Calculated properties

- ordered W0.5Mo0.5S0.5SeTe0.5 (P3m1, no. 156), (0001) in-plane biaxial strain of +1%: BEEF-vdW energy relative to the unstrained cell 2.421 meV/atom, mean in-plane stress, positive in tension 1.770 GPa
- ZnSc2LaN (P4/mmm, no. 123): HISS density of states within about 0.2 eV of the Fermi level 0.477 states/eV per atom, shear modulus (Hill average) 58.08 GPa, Young's modulus (Hill average) 144.0 GPa, elastic constant C11 160.9 GPa, elastic constant C12 84.05 GPa, elastic constant C13 35.73 GPa
- C26H10F4S4 (P2_1/c, no. 14), under 2 GPa: r2SCAN+D3(BJ) calculated smallest direct gap 2.171 eV
- Co4MnTi (F-43m, no. 216), (001) in-plane biaxial strain of -1.5%: GGA-PBEsol density 8.193 g/cm³, mean distance to the nearest neighbour 2.403 Å, shortest distance from Co to its first shell of neighbours 2.266 Å, longest distance from Co to its first shell of neighbours 2.315 Å, strain normal to the (001) plane 1.469 %
- Zn2MnBa2As2O2 (I4/mmm, no. 139), AFM, alternating (001) planes: HSE net magnetic moment 0.00 μB/atom
- SnCoMn (I4mm, no. 107): GGA-PBEsol bulk modulus 116 GPa
- ilmenite-type VCuO3 (R-3, no. 148), +4.5% [0001] uniaxial strain, lateral dimensions fixed: r²SCAN (remark: doubtful) energy relative to the unstrained cell 11.54 meV/atom
- ordered In0.75Al0.25Sb (Pmm2, no. 25): PET-OMat-S (machine-learned potential) volume 34.8 Å³/atom
- stibnite antimony trisulfide, uniaxial [001] strain of -1.5%: rev-vdW-DF2 volume 24.1 Å³/atom; vs experimental value: unstrained Sb2S3 (Pnma): volume = 24.25 Å³/atom (diffraction)
- rock-salt gallium telluride, uniaxial [001] strain of +0.75%: rSCAN density of states within about 0.2 eV of the Fermi level 0.394 states/eV per atom, mean Fermi velocity 11.41 10⁵ m/s, energy relative to the unstrained cell 0.155 meV/atom, uniaxial stress, positive in tension 0.431 GPa
- CaSeO3 (calcium selenite) (P2_1/c, no. 14), (010) in-plane biaxial strain of +1.5%: MACE-MPA-0 (machine-learned potential) volume 15.4 Å³/atom
- PbCuAu2Se4 (I-42m, no. 121): PET-OMat-S (machine-learned potential) formation energy -0.10 eV/atom
- Zr4CoN5 (I4/m, no. 87), FM: r²SCAN net magnetic moment 0.24 μB/atom
- C6Al2Cl10N2S4 (P-1, no. 2), under 2 GPa: r2SCAN+D3(BJ) volume 19.6 Å³/atom; vs experimental value: C6Al2Cl10N2S4 (P-1) at ambient pressure: volume = 22.63 Å³/atom (293 K, diffraction)
- ordered Ba0.5Sr0.5HfO3 (P4/mmm, no. 123): LDA (remark: doubtful: it includes the strain energy of another functional's geometry) formation energy -3.69 eV/atom
- CoAgAl6 (R-3): r²SCAN (remark: without LO-TO splitting) highest zone-center phonon frequency 395 cm-1